[BLYP] Au2CuIn [P3m1]: DOS near EF (about ±0.4 eV) = 0.298 states/eV per atom
[PBE] cubic tantalum monocarbide: stiffness matrix element C44 = 175.8 GPa, νH = 0.228, longitudinal sound speed in the polycrystalline material = 6.565 km/s, polycrystalline transverse sound velocity = 3.898 km/s, Debye characteristic temperature from elastic data = 573.8 K; vs measured: C44 153 GPa (B1, single crystal, ultrasonics), Poisson's ratio 0.24 (face centered cubic), Debye temperature 573 K (from elastic constants, per gram-atom basis, average or preferred value)
[PBEsol] rocksalt titanium mononitride, +3% [001] uniaxial strain: DOS near EF (about ±0.2 eV) = 0.413 states/eV per atom, average Fermi velocity = 7.149 10⁵ m/s, E_strained − E_unstrained = 14.70 meV atom⁻¹, σ_uniaxial (tensile > 0) = 15.52 GPa
[PBEsol] BaSrCu2O4 [Amm2], +0.8% [100] uniaxial strain: DOS near EF (about ±0.2 eV) = 0.183 states/eV per atom
[rigid-ion Morse (force field)] Ba3ZrTi2O9 [Pmm2], -1% [001] uniaxial strain (remark: doubtful): E_strained − E_unstrained = 0.960 meV atom⁻¹, σ_uniaxial (tensile > 0) = -2.326 GPa
[MACE-MPA-0 (machine-learned potential)] InBi [Immm]: mean atomic volume = 31 Å³ per atom; vs measured: InBi (P4/nmm): volume 29.88 Å³/atom (diffraction)
[r2SCAN] MgAl2CGe [P3m1], +1.2% [0001] uniaxial strain: DOS near EF (about ±0.2 eV) = 0.136 states/eV per atom, E_strained − E_unstrained = 0.845 meV atom⁻¹, σ_uniaxial (tensile > 0) = 1.410 GPa
[PBE] La2AgZnSb4 [P-4m2], -2% isotropic strain within the (001) plane: mean atomic volume = 26 Å³ per atom